| crystal | symmetry | case | method | calculated smallest direct gap [eV] | expt. |
|---|---|---|---|---|---|
| AgAlTe2 | I-42d | (110) surface, 11.0 Å film | LDA | 1.490 | bulk AgAlTe2 (I-42d): band gap = 2.3 eV |
| HfSn3S4Se4 | Pm | 2D form, 1-layer-thick film | HSE06@PBE | 1.631 | - |